Calculated properties

We ran DFT-PBE on RuCo$_{2}$Cu (Imm2) and found that its net moment is 0.79 μB/atom.
We ran DFT-r2SCAN on Ni5ZnO8 (F-43m) and found that its net moment is 0.14 μB/atom.
When CoAu$_{2}$AgSn$_{4}$ (P2/m) (+1% strain along [010], no Poisson relaxation) is calculated with DFT-PBEsol, the net moment is 0.05 μB/atom.
When Cu$_{5}$Ni (P$\bar{6}$m2) is calculated with DFT-PBE, the net moment is 0.02 μB/atom.
When Ba$_{3}$Ru$_{2}$O$_{7}$ (I4/mmm) (-1% [001] uniaxial strain) is calculated with DFT-PBEsol (remark: doubtful), the net moment is 0.25 μB/atom.
We ran LAK on PbCaFe$_{2}$O$_{6}$ (P4/mmm) and found that its net moment is 0.80 μB/atom.
When MnGa$_{2}$SiO$_{6}$ (P$\bar{6}$m2) is calculated with DFT-PBE, the net moment is 0.45 μB/atom.
When Co$_{3}$Al$_{2}$GeO$_{8}$ (Imm2) (-2.25% strain along [100], no Poisson relaxation) is calculated with DFT-PBEsol, the net moment is 0.09 μB/atom.
We ran BLYP on ZnMnO$_{2}$ (C2/m) and found that its net moment is 0.00 μB/atom.
We ran SCAN on VFeCoGe (F-43m) and found that its net moment is 0.50 μB/atom. Experimentally, VFeCoGe (alloy, Im-3m) has a saturation moment per atom of 0.4481 μB (100 K, magnetization isotherm to 3 T).
We ran DFT-r2SCAN on CaFe$_{3}$Ru$_{4}$O$_{12}$ (Im$\bar{3}$) and found that its net moment is 1.00 μB/atom.
We ran DFT-PBE on SrBaRhO$_{4}$ (I4mm) (under biaxial strain of +1.2% in the (001) plane) (remark: doubtful) and found that its net moment is 0.13 μB/atom.
We ran DFT-PBE on a sheet of Cu2ReBr6 and found that its net moment is 0.33 μB/atom.
We ran DFT-PBE on MnFeCo$_{6}$ (Fm$\bar{3}$m) and found that its net moment is 1.74 μB/atom.
When Pt$_{2}$MnGa (Fm$\bar{3}$m) is calculated with WC, the net moment is 1.01 μB/atom.
We ran WC on LiFePO$_{4}$ (Pnma) (under biaxial strain of +1% in the (001) plane) and found that its net moment is 0.57 μB/atom. Experimentally, unstrained LiFePO4 (orthorhombic olivine, Pnma) has a saturation moment per atom of 0.6286 μB (single crystal, in a saturating field, 5 K, pulsed-field magnetization).